| Compound | Space group | Case | expt. | Functional | Result |
|---|---|---|---|---|---|
| Mg2SnSiN4 | P21 | As substituting for N (site 4 of 4), 1 in 16 | - | HSE06 | a 5.674 Å; cell parameter along the b axis 5.199 Å; c-axis length 6.856 Å; d_avg (doped site to nearest atom) 2.260 Å; relative change in volume per atom 4.776 % |
| HfMoSn2Se8 | - | 2D form | - | r2SCAN | a 7.405 Å; cell parameter along the b axis 13.39 Å; vertical distance between the top and bottom atoms 3.209 Å |
| PrMn2Ge2 | I4/mmm, No. 139 | - | a = 4.117, c = 10.902 Å (ThCr2Si2 type, powder, X-ray diffraction) | PBEsol | a 3.946 Å; c-axis length 10.60 Å; mass density 7.967 g/cm3; mean NN distance 2.530 Å; minimum atomic pair distance r_min 2.393 Å |
| TaVMoRu | P4mm | - | - | r2SCAN | a 3.109 Å; c-axis length 6.228 Å |
| Pd2AuIn2 | - | (100) thin film, about 11 Å thick (on the ordered crystal's own axes) | - | PBEsol | a 3.273 Å; cell parameter along the b axis 7.372 Å; mean NN distance 2.726 Å; vertical distance between the top and bottom atoms 9.707 Å |
| AgGaSe2O8 | C2/m, No. 12 | - | - | r2SCAN | a 8.141 Å; cell parameter along the b axis 5.402 Å; c-axis length 7.268 Å |
| 2H-YCuO2 | P6_3/mmc, No. 194 | Na substitutional on Cu (Na(Cu)), 1 in 8 | - | r2SCAN | a 3.519 Å; c-axis length 11.53 Å; mean distance between the dopant and its 2 nearest neighbours 2.077 Å; relative change in volume per atom 0.923 % |
| AgZnPS4 | I-4 | Ge substituting for P, 1 in 5 | - | r2SCAN | a 5.809 Å; c-axis length 9.245 Å; mean distance between the dopant and its 4 nearest neighbours 2.216 Å; relative change in volume per atom 0.557 % |
| Ga3Al5N7P | P3m1, No. 156 | - | - | r2SCAN | a 3.209 Å; c-axis length 21.06 Å |
| PtSeTe | C2/m, No. 12 | Ga substitutional on Pt (Ga(Pt)) (next to 6 Se), 1 in 12 | - | r²SCAN+D3(BJ) | a 12.60 Å; cell parameter along the b axis 3.879 Å; c-axis length 12.43 Å; mean distance between the dopant and its 6 nearest neighbours 2.602 Å; relative change in volume per atom 0.262 % |
| ScBi2SbSe6 | - | sheet | - | r2SCAN | a 4.039 Å; cell parameter along the b axis 7.099 Å; vertical distance between the top and bottom atoms 6.804 Å |
| Ca2AsI | P3m1 | Sn substituting for As, 25% Sn | - | r2SCAN | a 4.491 Å; c-axis length 8.172 Å; mean distance between the dopant and its 6 nearest neighbours 3.092 Å; relative change in volume per atom 3.307 % |
| Sr2ZrAlO6 | Fm-3m, No. 225 | - | - | r2SCAN | a 7.931 Å |
| Rh2ZnGe | P4/mmm, No. 123 | Ir substitutional on Rh (Ir(Rh)), 1 in 16 | - | r2SCAN | a 3.006 Å; c-axis length 6.016 Å; mean distance between the dopant and its 14 nearest neighbours 2.781 Å; relative change in volume per atom 0.127 % |
| Sr2Ni3AuSb4 | C222, No. 21 | - | - | r2SCAN | a 6.461 Å; cell parameter along the b axis 6.467 Å; c-axis length 10.40 Å |
| CsLiCl2 | P4/nmm | Te substituting for Cl (6-fold site), 1 in 16 | - | r2SCAN | a 4.943 Å; c-axis length 9.628 Å; d_avg (doped site to nearest atom) 2.759 Å; relative change in volume per atom 3.052 % |
| RuB | P-6m2 | Sb substituting for Ru, 1 in 18 | - | r2SCAN | a 2.903 Å; c-axis length 2.824 Å; mean distance between the dopant and its 6 nearest neighbours 2.386 Å; relative change in volume per atom 2.468 % |
| CrB-type YSi | - | As substitutional on Si (As(Si)), 1 in 16 | - | r2SCAN | a 4.270 Å; cell parameter along the b axis 10.58 Å; c-axis length 3.857 Å; mean distance between the dopant and its 2 nearest neighbours 2.739 Å; relative change in volume per atom 0.186 % |
| KBO2 | R-3c, No. 167 | - | a = 12.77, c = 7.35 Å | HSE06 | a 12.79 Å; c-axis length 7.425 Å |
| Mn3CoAl4 | P4/mmm, No. 123 | Ge substitutional on Al (Ge(Al)) (12-fold site), 1 in 16 | - | r2SCAN | a 2.748 Å; c-axis length 13.68 Å; mean distance between the dopant and its 12 nearest neighbours 2.678 Å; relative change in volume per atom 0.050 % |
| Fe3Si | Fm-3m | Cu substituting for Si, 25% Cu | - | PBEsol | a 5.555 Å; mean distance between the dopant and its 8 nearest neighbours 2.437 Å; relative change in volume per atom 1.460 % |
| hcp Al | P6_3/mmc, No. 194 | substitutional Li dopant (Li(Al)), 4.17% Li | - | r2SCAN | a 2.813 Å; c-axis length 4.648 Å; mean distance between the dopant and its 12 nearest neighbours 2.821 Å; relative change in volume per atom -0.142 % |
| Ba2N2At | P-1, No. 2 | Eu substitutional on Ba (Eu(Ba)), 1 in 12 | - | PBEsol | a 4.392 Å; cell parameter along the b axis 7.262 Å; c-axis length 8.665 Å; mean distance between the dopant and its 5 nearest neighbours 2.534 Å; relative change in volume per atom -1.803 % |
| VPt3Te8 | P-3m1 | Hf substituting for Pt (site 2 of 2), 1 in 9 | - | rVV10 | a 4.062 Å; c-axis length 23.10 Å; mean distance between the dopant and its 6 nearest neighbours 2.899 Å; relative change in volume per atom 2.339 % |
| ZrTi3N4 | Pmmm, No. 47 | - | - | r2SCAN | a 3.068 Å; cell parameter along the b axis 4.348 Å; c-axis length 6.140 Å; mass density 5.896 g/cm3; mean NN distance 2.134 Å; average nearest-neighbor distance around Zr (CN = 6) 2.207 Å |
| pyrite-type MgO2 | - | Ag substitutional on Mg (Ag(Mg)), 1 in 16 | - | r2SCAN | a 4.865 Å; mean distance between the dopant and its 6 nearest neighbours 2.255 Å; relative change in volume per atom 1.921 % |
| CuCrS2 | R3m, No. 160 | - | a = 3.485, c = 18.719 Å (300 K, synchrotron powder diffraction) | PBEsol | a 3.462 Å; c-axis length 18.12 Å; mass density 4.756 g/cm3; mean NN distance 2.259 Å; minimum atomic pair distance r_min 2.179 Å |
| double perovskite Ca2FeMoO6 | - | - | b = 5.522 Å (295 K, powder diffraction, on the paper's own axes) | PBEsol | a 5.350 Å; cell parameter along the b axis 5.521 Å; c-axis length 9.308 Å; mass density 4.830 g/cm3; mean NN distance 2.018 Å; β angle of the conventional unit cell 124.9 ° |
| Cs3ReO4 | I-42m, No. 121 | - | - | r2SCAN | a 6.791 Å; c-axis length 8.352 Å; mass density 5.596 g/cm3; mean NN distance 2.273 Å; minimum atomic pair distance r_min 1.832 Å |
| Ca5Ir3O12 | P-62m, No. 189 | Hf substitutional on Ca (Hf(Ca)) (7-fold site), 1 in 10 | - | r2SCAN | a 9.294 Å; c-axis length 3.214 Å; mean distance between the dopant and its 7 nearest neighbours 2.176 Å; relative change in volume per atom -1.332 % |
| TaWCr2 | P4/mmm, No. 123 | Hf substitutional on Ta (Hf(Ta)), 12.5% Hf | - | r2SCAN | a 4.312 Å; c-axis length 3.049 Å; mean distance between the dopant and its 8 nearest neighbours 2.667 Å; relative change in volume per atom 0.483 % |
| CaF2-type CoSi2 | - | Fe substitutional on Si (Fe(Si)), 1 in 32 | - | r2SCAN | a 5.319 Å; mean distance between the dopant and its 4 nearest neighbours 2.300 Å; relative change in volume per atom 0.229 % |